BaHfGe2O7 [Imma]; DFT (PBE) (remark: doubtful: it includes the strain energy of another functional's geometry); formation energy per atom -2.23 eV/atom
Fe3Sn [P6_3/mmc], in the ferromagnetic phase; DFT (PBEsol); formation energy per atom 0.01 eV/atom
NbW2MoSe8 [P3m1]; PBE+D3(BJ); formation energy per atom -0.65 eV/atom
GaAlBN3 [P3m1]; rev-vdW-DF2; formation energy per atom -0.48 eV/atom
Na2Mn3Te3O16 [C2]; PBE+U; formation energy per atom -1.51 eV/atom
MgGe2TeO6 [Fm-3m]; DFT (PBE); formation energy per atom -1.14 eV/atom
Ag3Ga5 [Amm2]; DFT (PBEsol); formation energy per atom -0.03 eV/atom
BiNi7O12 [Cm]; PBE+U; formation energy per atom -1.00 eV/atom
Sn4GeSiO8 [P3m1]; DFT-LDA (remark: doubtful: it includes the strain energy of another functional's geometry); formation energy per atom -1.69 eV/atom
YCu2InO4 [C2/m]; DFT (PBEsol); formation energy per atom -1.79 eV/atom
Ta3WO8 [Cmmm]; optB86b-vdW (remark: doubtful: it includes the strain energy of another functional's geometry); formation energy per atom -2.60 eV/atom
6R-CaGe2 [R-3m]; DFT (PBE); formation energy per atom -0.48 eV/atom
W2Mo2SeS7 [Cm]; PET-OMat-S+D3(BJ) (machine-learned potential); formation energy per atom -0.93 eV/atom
Ga4AlPSb4 [Cm]; DFT (PBE); formation energy per atom -0.18 eV/atom
TaCo2P [I41/amd]; DFT (PBE); formation energy per atom -0.53 eV/atom
Hf3NbO8 [Amm2]; SevenNet-l3i5 (machine-learned potential); formation energy per atom -3.17 eV/atom
NbSi6C7 [R3m]; DFT (PBEsol); formation energy per atom -0.14 eV/atom
Sr4GeSeTe4 [R3m]; DFT (PBEsol); formation energy per atom -1.40 eV/atom
NaAgF2 [P4/mmm]; DFT (PBEsol); formation energy per atom -1.77 eV/atom
AgAuSe [Fddd]; DFT (PBEsol); formation energy per atom 0.03 eV/atom
Sr2CaTa3O9 [P4/mmm]; PW91 (remark: doubtful: it includes the strain energy of another functional's geometry); formation energy per atom -2.93 eV/atom
Mn2P [P-62m], in the ferromagnetic phase; DFT-LDA (remark: doubtful: it relaxed to a cell whose proportions differ from the given one's by over 8%); formation energy per atom -0.55 eV/atom
TmMn2B2C [I4/mmm]; DFT (PBE); formation energy per atom -0.27 eV/atom
Al2AsSb [Cm], Cm order with 61% unlike pairs; PET-OMAD-S (machine-learned potential); formation energy per atom -0.25 eV/atom
Ge2Si5C5 [Cm]; DFT (PBE); formation energy per atom 0.58 eV/atom
MnZnTe2 [R3m]; DFT-LDA (remark: not the ground state); formation energy per atom 0.03 eV/atom
WHfTe4 [P3m1]; DFT (PBE) (remark: doubtful: it includes the strain energy of another functional's geometry); formation energy per atom -0.29 eV/atom
Cu3O2Se [P-6m2]; DFT (PBE); formation energy per atom -0.15 eV/atom
rutile TeO2; PBE+D3(BJ) (remark: doubtful: it includes the strain energy of another functional's geometry); formation energy per atom -0.87 eV/atom; vs lab value: TeO2 (P43212): formation enthalpy -322.7 kJ/mol (298.15 K)
1T-HfSe2; DFT-LDA; formation energy per atom -1.35 eV/atom
W3TaFe8 [P3m1]; SevenNet-0 (machine-learned potential); formation energy per atom -0.18 eV/atom
PF4I [P4/nmm]; PBE+D3(BJ); formation energy per atom -1.86 eV/atom